First-principles data

We ran r²SCAN on a (10-10) slab of Ni3Sn-type La3Al (space group P63/mmc, no. 194) (top layer 2 La, then Al) and found that its vacuum work function is 2.80 eV.
We ran r²SCAN on a (11-21) slab of LaRh3Si2 (space group P6/mmm, no. 191) (top layer LaRh2Si2, then Rh) and found that its vacuum work function is 4.06 eV.
We ran r²SCAN on a (103) slab of Ta3PdCu (space group I4mm, no. 107) (top layer half a plane of Ta, then Ta, Ta and Pd) and found that its vacuum work function is 4.00 eV.
We ran r²SCAN on a (010) slab of SnIrS (space group P21/c, no. 14) (top layer Sn, then S) and found that its vacuum work function is 4.90 eV.
When the (011) surface of CaLa3Au2 (space group Pmc21) (ending in Au over La) is calculated with r²SCAN, the vacuum work function is 2.89 eV.
When a (001) slab of Sc2Mg2PtAuZn2 (space group P-4m2, no. 115) (top layer AuZn, then ScMg) is calculated with r²SCAN, the vacuum work function is 4.28 eV.
When the (001) surface of Ti2NiP5 (space group Pnma) (ending in P over P and Ti) is calculated with r²SCAN, the vacuum work function is 4.77 eV.
We ran r²SCAN on the (001) surface of ScMgNi (space group Cmcm) (ending in half a plane of ScMgNi over ScMgNi) and found that its vacuum work function is 3.51 eV.
We ran r²SCAN on a (110) slab of C15 LaPt2 (space group Fd-3m, no. 227) (top layer LaPt, then Pt) and found that its vacuum work function is 2.61 eV.
When a (112) slab of Pd5InP (space group P4/mmm, no. 123) (top layer 2 Pd, then PdInP) is calculated with r²SCAN, the vacuum work function is 4.74 eV.
When the (100) surface of Ho3Al2 (space group P42/mnm) (ending in 2 Ho over 2 Al) is calculated with r²SCAN, the vacuum work function is 3.19 eV.
We ran r²SCAN on a (001) slab of SrAl4 (space group I4/mmm, no. 139) (top layer half a plane of Sr, then Al) and found that its vacuum work function is 3.11 eV. In experiments on SrAl4 (body-centred tetragonal, I4/mmm), the work function is 3.05 eV (film, (001) face, UPS secondary electron cutoff).
When a (111) slab of NiCo5S8 (space group F-43m, no. 216) (top layer half a plane of Co, then Co and 3 S) is calculated with r²SCAN, the vacuum work function is 4.79 eV.
When a (10-10) slab of GdAl2Si2 (space group P-3m1, no. 164) (top layer Gd, then AlSi) is calculated with r²SCAN, the vacuum work function is 2.65 eV.
We ran r²SCAN on a (001) slab of TaIr (space group Pmma, no. 51) (top layer Ta, then 2 Ir) and found that its vacuum work function is 4.53 eV.
We ran r²SCAN on the (001) surface of NdRh2B2C (space group I4/mmm) (ending in B over 2 Rh) and found that its vacuum work function is 5.57 eV.
We ran r²SCAN on a (111) slab of Ti3W (space group Fm-3m, no. 225) (top layer Ti, then W) and found that its vacuum work function is 3.60 eV.
When a (010) slab of Ga4BiAs3 (space group Amm2, no. 38) (top layer half a plane of As, then Ga) is calculated with r²SCAN+rVV10, the vacuum work function is 4.19 eV.
We ran r²SCAN on the (10-10) surface of C14 WBe2 (space group P63/mmc) (ending in half a plane of Be over 2 Be and 2 Be) and found that its vacuum work function is 4.79 eV.
We ran r²SCAN on a (001) slab of ordered Sr2Mg0.5Zn0.5 (space group P4/mmm, no. 123) (top layer Sr, then Zn) and found that its vacuum work function is 2.77 eV.
When the (100) surface of YCu4Au (space group F-43m) (ending in 2 Cu over Au) is calculated with r²SCAN, the vacuum work function is 4.20 eV.
When a (10-10) slab of SrPt3Al2 (space group P6/mmm, no. 191) (top layer half a plane of SrPt, then Al) is calculated with r²SCAN, the vacuum work function is 3.00 eV.
When the (10-11) surface of Ir2Al5 (space group P63/mmc) (ending in Al over 2 Ir) is calculated with r²SCAN, the vacuum work function is 4.49 eV.
We ran r²SCAN on a (001) slab of ordered ScRh2In0.5Al0.5 (space group P4/mmm, no. 123) (top layer half a plane of ScIn, then 2 Rh) and found that its vacuum work function is 3.55 eV.
When a (001) slab of NiGa5 (space group I4/mcm, no. 140) (top layer Ga, then 2 Ga) is calculated with r²SCAN, the vacuum work function is 4.87 eV.
We ran r²SCAN on a (210) slab of FeB-type manganese monoboride (space group Pnma, no. 62) (top layer B, then Mn) and found that its vacuum work function is 4.89 eV.
We ran r²SCAN on a (10-10) slab of YPtAs (space group P63/mmc, no. 194) (top layer 0.5 Y (out of 2 Y), then Pt (out of PtAs), As (out of PtAs), 1.5 Y (out of 2 Y) and PtAs) and found that its vacuum work function is 2.87 eV.
We ran r²SCAN on a (111) slab of Zr6Ru7Al16 (space group Fm-3m, no. 225) (top layer half a plane of Zr, then 3 Al) and found that its vacuum work function is 3.84 eV.
When a (10-11) slab of BaLaPt2Zn2 (space group P-3m1, no. 164) (top layer Zn, then Pt) is calculated with r²SCAN, the vacuum work function is 3.52 eV.
When a (101) slab of ordered Mg0.5Zn1.5Hf (space group P4/mmm, no. 123) (top layer Mg (out of MgZn), then HfZn) is calculated with r²SCAN, the vacuum work function is 3.70 eV.
When a (101) slab of EuAu2Si2 (space group I4/mmm, no. 139) (top layer Eu, then Au) is calculated with r²SCAN, the vacuum work function is 2.11 eV.
When a (010) slab of YPdGe (space group Imm2, no. 44) (top layer half a plane of Y, then PdGe) is calculated with r²SCAN, the vacuum work function is 2.52 eV.